Simulation summary

Crystal  Symmetry  Method  Remark  ΔEf [eV per atom]  measured
Ca2Ga4Li3Ni  P-4m2  PBEsol  -  -0.3  -
ordered Cd0.8Hg0.2O  C2/m  OFR2  doubtful: it includes the strain energy of another functional's geometry  -1.0  -
AlIrLu  P-62m  HSE06  doubtful: it includes the strain energy of another functional's geometry  -1.0  -
In3SiY3  Imm2  PBEsol  -  -0.5  -
Au4Zr  I4/m  LDA  doubtful: it includes the strain energy of another functional's geometry  -0.5  -
Ru5Co3PtNi  P4mm  LDA  doubtful: it includes the strain energy of another functional's geometry  0.1  -
Li2TeBr6  R-3  HSE06+D3(BJ)  -  -1.2  -
NiReS4  Cmmm  TPSS  doubtful: it includes the strain energy of another functional's geometry  -0.1  -
GaO2Ta  R-3m  r2SCAN  -  -1.8  -
Al4As5In2Sb  P3m1  LDA  doubtful: it includes the strain energy of another functional's geometry  -0.3  -
ReS4Se4W3  Imm2  r2SCAN+SOC  doubtful: it includes the strain energy of another functional's geometry  -0.6  -
ScBiSe3  P21/m  HSE06  -  -1.2  -
AlF6K3  I4/m  rMS-RPBEl  doubtful: it includes the strain energy of another functional's geometry  -3.0  AlF6K3 (I41/a): formation enthalpy -3330 kJ/mol (298 K, thermochemical tables)
ordered Ga2Se2Te0.5S0.5  C2/m  r2SCAN+rVV10  -  -0.5  -
MoPd3Si5  P3m1  r2SCAN+rVV10  -  -0.1  -
CaCdMg2SeTe3  P1  PET-OMat-S (machine-learned potential)  -  -0.9  -
BrCsGeI2  Pmmm  PET-MAD-S 1.6 (machine-learned potential)  -  -1.1  -
TiReCo4  F-43m  r2SCAN  -  -0.1  -
AlAuSr2  R3m  MS-PBEl  -  -0.5  -
BCa2Pd6  Fm-3m  rVV10  doubtful: it includes the strain energy of another functional's geometry  -0.7  -
Al4FeNi2  I4/mmm  vdW-DF  doubtful: it includes the strain energy of another functional's geometry  -0.4  -
NiSiV  Pnma  AM05  -  -0.7  -
FeRu6Sb  P4/mmm  LDA  doubtful: it includes the strain energy of another functional's geometry  0.2  -
CrO6Pb2W  Fm-3m  HSE06  doubtful: it includes the strain energy of another functional's geometry  -1.7  -
Ni6Al5Ge  Cmmm  r2SCAN  -  -0.6  -
AuK5O2Pt  P4/mmm  PBEsol  -  -0.7  -
Al6CuPt3Ti2  Cmmm  PET-OMat-S (machine-learned potential)  -  -0.7  -
BaHgIn  C2/m  PBEsol  -  -0.5  -
ordered Pb2SnTe1.5Se1.5  C2/m  AM05  doubtful: it includes the strain energy of another functional's geometry  -0.4  -
MgTiCl6  R-3  WC  -  -1.8  -
Cu2TaW3  Cmmm  r2SCAN+rVV10  -  0.2  -
C2GaSiZr4  P-6m2  PBEsol  -  -0.8  -